C14H12CoN2O10 (P-1), at 2 GPa by DFT (LDA) → net magnetization 0.08 μB/atom
orthorhombic perovskite LaMnO3 by LAK → net magnetization 0.80 μB/atom
Mn6SiGeC2 (I-42m), +3% biaxial strain in the (001) plane, other dimensions held by DFT-PBEsol (remark: doubtful) → net magnetization 0.18 μB/atom
FeZn6 (#225), +3% biaxial strain in (111), no Poisson relaxation by DFT-PBEsol → net magnetization 0.17 μB/atom
F6MoNa (#225) by MS-PBEl → net magnetization 0.12 μB/atom
Co2Ni4PdPt (#47), uniaxially strained by +1% along [100] by MS-PBEl (remark: doubtful: the cells may be in different spin or electronic states, so their differences needn't come from the stated change) → net magnetization 0.96 μB/atom
AuSb2U (#129), +3% (001) biaxial strain by SOGGA → net magnetization 0.00 μB/atom; vs observed: unstrained AuSb2U (P4/nmm): saturation moment per atom 0.2 μB (1.9 K, spontaneous magnetization)
Co2Cu3Mo (#187) by DFT (LDA) → net magnetization 0.52 μB/atom
Pt2ReSSe5 (#156) by r2SCAN+rVV10 → net magnetization 0.28 μB/atom
NiRuSi (#129), at the lattice parameters of PtNiSi by optB88-vdW → net magnetization 0.25 μB/atom
C4CrSiTi2 (#156), at the lattice parameters of Ti2SiMoC4 by DFT-PBEsol → net magnetization 0.23 μB/atom
H2O3V (#15), collinear AFM, moments changing sign from one (001) plane to the next by r2SCAN+D3(BJ) → net magnetization 0.00 μB/atom
Fe5SiSn2 (#65), uniaxially strained by -1.5% along [010] by DFT-HSE06 (remark: not the ground state; doubtful: the run may have ended in a false, metastable or unconverged electronic or spin state) → net magnetization 1.16 μB/atom
Fe2Pb3Rh8SnZn2 (#139), uniaxially strained by -0.8% along [001] by DFT-HSE06 (remark: doubtful: the run may have ended in a false, metastable or unconverged electronic or spin state) → net magnetization 0.54 μB/atom
IrNi4 (#139) by r2SCAN+rVV10 → net magnetization 0.72 μB/atom
In8RhU2 (#123) by PBEsol+SOC (remark: not the ground state) → net magnetization 0.38 μB/atom
MnRh2In (P4/mmm) by AM05 → net magnetization 1.10 μB/atom
Ti5MoFe6 (Immm) by DFT-PBEsol → net magnetization 0.12 μB/atom
NOVY (#123) by DFT-PBEsol → net magnetization 0.00 μB/atom
FeLiSe2 (#166) by DFT-HSE06 → net magnetization 1.25 μB/atom
Fe9Se10 (#2) by DFT-r2SCAN → net magnetization 1.60 μB/atom
Au3Co (#221), at the lattice parameters of CoPt3 by r2SCAN+rVV10 (remark: doubtful) → net magnetization 0.49 μB/atom
Mn3Fe3Co2Ni2 (P4mm), -2.25% biaxial strain in the (001) plane, other dimensions held by SOGGA (remark: doubtful) → net magnetization 0.66 μB/atom
WV2S2Se4 (P3m1), spins alternating (11-20) planes by SCAN+rVV10 → net magnetization 0.00 μB/atom